Calculated properties

At the DFT-PBE level, a TaNb5P6(010) slab [Imm2] (10.0 Å slab) shows a DOS within ~0.2 eV of E_F of 0.533 states/eV per atom.
At the RPBE level, the Vac_{Si}^{×} defect (4-fold site) in Si8C5Ge3 [P-4] (32-atom cell, chemical potentials of the pure elements) (remark: doubtful: it includes the strain energy of another functional's geometry) shows an E_f of 1.73 eV.
According to PBE0@PBE, the In_{Al}^{×} defect in Al3InP4 [P-43m] (32 atoms/cell) has a calculated widest band gap in the vicinity of the Fermi level of 2.934 eV and a calculated energy of the lowest unoccupied state relative to the highest occupied state of 2.934 eV.
According to DFT (LDA), a TiAg(100) slab [P4/nmm] (7.1 Å slab) has a work function φ of 3.96 eV.
According to r2SCAN+rVV10, MnBi2Te4 [R-3m] (remark: not the ground state) has a largest local magnetic moment (spin contribution) of 4.425 μ_B. When it is measured, the ordered moment is 4.04 μB (for Mn, 10 K, neutron powder diffraction).
According to DFT-r2SCAN, MoWV2O8 [P1] has an average volume per atom of 10.4 Å3/atom.
At the DFT-r2SCAN level, the (010) surface of Ti3CrN4 [C2/m] (5.9 Å film) shows a DOS within ~0.2 eV of E_F of 0.383 states/eV per atom, a degree of spin polarisation around E_F of -14.24 % and a largest local magnetic moment (spin contribution) of 2.328 μ_B.
According to DFT-PBE, a WMo3(0001) slab [R-3m] (4.5 Å slab) (remark: doubtful: it includes the strain energy of another functional's geometry) has a γ_surf of 3.15 J/m2.
According to SevenNet-0 (machine-learned potential), TiCoNi2Al2 [P3m1] has an average volume per atom of 12.2 Å3/atom.
At the PBE0@PBE level, a MgPbSSe(11-20) slab [R3m] (6.1 Å slab) shows an EA of 3.26 eV.
At the RPBE level, a neutral Te vacancy (site 2 of 2) in a sheet of MoTe2 (36-atom cell) shows a work function φ of 4.46 eV.
At the DFT (LDA) level, the (11-20) surface of KPtS6I [P312] (9.2 Å film) (remark: doubtful: it includes the strain energy of another functional's geometry) shows a γ_surf of 0.24 J/m2.
According to DFT-HSE06, a ScCu2GaO4(11-20) slab [P-3m1] (4.6 Å slab) has an IP of 4.94 eV.
According to PET-OMat-S+D3(BJ) (machine-learned potential), the Ga_{i}^{×} defect in GaAl5P2Sb4 [Cm] (36-atom cell, chemical potentials of the pure elements) has an E_f of 1.05 eV.
At the HSE06@PBE level, the O_{i}^{×} defect in NaLiO [P63/mmc] (24 atoms/cell) shows a calculated widest band gap in the vicinity of the Fermi level of 4.954 eV and a calculated energy of the lowest unoccupied state relative to the highest occupied state of 4.954 eV.
At the DFT (LDA) level, a Pt2GeSi(100) slab [Pmma] (5.0 Å slab) shows a work function φ of 5.08 eV.
According to DFT (LDA), the (11-20) surface of TiCrC2 [R-3m] (7.3 Å film) (remark: doubtful) has a work function φ of 4.45 eV.
At the PW91 level, the Bi_{Ta} defect in TaNbC2 [P-6m2] (substitution level 1/8) shows a DOS within ~0.4 eV of E_F of 0.325 states/eV per atom.
At the PET-OMat-S (machine-learned potential) level, Sc4Au4Sn3Ge [P-43m] shows an E_f of -0.75 eV atom⁻¹.
According to HSE06@PBE, an ultrathin sheet of Si2CO2 [I-4m2] (layer count 1) has an EA of 3.98 eV.
According to DFT-PBEsol, the Ta_{Zr} defect in tetragonal zirconium(IV) oxide (25% Ta doping) has a unit-cell parameter a of 3.583 Å, a c lattice constant of 5.139 Å, an average of the 4 shortest interatomic distances from the doping site of 1.984 Å and a relative change in volume per atom of -0.943 %.
According to DFT-r2SCAN, a NiAs-type chromium monoantimonide(10-10) slab [P63/mmc] (10.4 Å slab) has a work function φ of 5.09 eV.
At the DFT-PBE level, a zirconium(IV) carbide(11-20) slab [R3m] (8.2 Å slab) shows a γ_surf of 1.75 J/m2. When ZrC (Fm-3m) is measured, the mean surface energy is 0.9 J/m².
At the DFT (LDA) level, an ultrathin sheet of WMoSSe3 [Pmn21] (4 layers thick) (remark: doubtful) shows an IP of 4.51 eV.
At the DFT-r2SCAN level, the Te_{S} defect (next to 3 Hf) in HfTiS2Se2 [P3m1] (substitution level 1/8) (remark: doubtful: it includes the strain energy of another functional's geometry) shows a substitutional energy of 1.50 eV.
At the LAK level, Ba2ZrHfO6 [P4/mmm] shows a calculated widest band gap in the vicinity of the Fermi level of 3.920 eV and a calculated energy of the lowest unoccupied state relative to the highest occupied state of 3.920 eV.
At the DFT-PBEsol level, an iron palladium(11-20) slab [R-3m] (5.3 Å slab) shows a work function φ of 4.53 eV.
According to DFT-r2SCAN, Li4Zn4As3P [P-43m] has an average volume per atom of 16.7 Å3/atom.
At the PET-OMAD-S (machine-learned potential) level, the As_{Si}^{×} defect in TaSiAs [P4/nmm] (24-atom cell, chemical potentials of the pure elements) shows an E_f of 0.74 eV.
At the DFT-PBEsol level, a 2H-SiGe(11-20) slab (H-passivated thin film, t = 3.9 Å) shows a nucleus-to-nucleus film thickness excluding hydrogen atoms of 1.918 Å and a d_min (non-H atoms only) of 2.383 Å.
According to PBE+D3(BJ), Te substituting for Br in CdI2-type MgBr2 [P-3m1] (under -0.5% of biaxial strain in the (0001) plane, 1 in 18) has a calculated widest band gap in the vicinity of the Fermi level of 3.106 eV and a calculated energy of the lowest unoccupied state relative to the highest occupied state of 0.000 eV. When undoped MgBr2 (P-3m1) is measured, the band gap is 8.2 eV.
At the DFT-PBEsol level, the Mg_{Cd}^{×} defect (site 2 of 2) in MgCd2ZnO4 [R3m] (32-atom cell, chemical potentials of the pure elements) shows an E_f of -3.42 eV.